When the zirconium carbide ZrC [Fm-3m, cubic] (in the unit cell of TaC) is calculated with DFT (PBE), the D(E) averaged from about 0.2 eV below to about 0.2 eV above EF is 0.137 states/eV per atom, the arithmetic mean of the Voigt and Reuss shear moduli is 223.0 GPa, the Hill-averaged Young's modulus is 561.0 GPa, the C11 is 818.0 GPa, the C12 is 169.9 GPa and the C44 is 173.0 GPa. Measurements on unstrained ZrC (Fm-3m) find a shear modulus of 162 GPa, a C11 of 470 GPa (roughly, at room temperature, from phonon dispersion curves), a C12 of 100 GPa (roughly, at room temperature, from phonon dispersion curves) and a C44 of 160 GPa (roughly, at room temperature, from phonon dispersion curves). Measurements on unstrained ZrC (cubic, Fm-3m) find a Young's modulus of 390 GPa (300 to 700 K). When the lithium calcium aluminum phosphide LiCaAlP2 [Pmmm, orthorhombic] is calculated with DFT (r2SCAN), the D(E) averaged from about 0.2 eV below to about 0.2 eV above EF is 0.486 states/eV per atom. We ran optB88-vdW on fluorite-type PtIn2 and found that its D(E) averaged from about 0.2 eV below to about 0.2 eV above EF is 0.407 states/eV per atom and its mean Fermi velocity ⟨vF⟩ is 10.70 10⁵ m/s. When Zr2S3Te [P3m1, trigonal] (-1.5% biaxial strain parallel to (0001)) is calculated with DFT (LDA), the D(E) averaged from about 0.2 eV below to about 0.2 eV above EF is 0.490 states/eV per atom.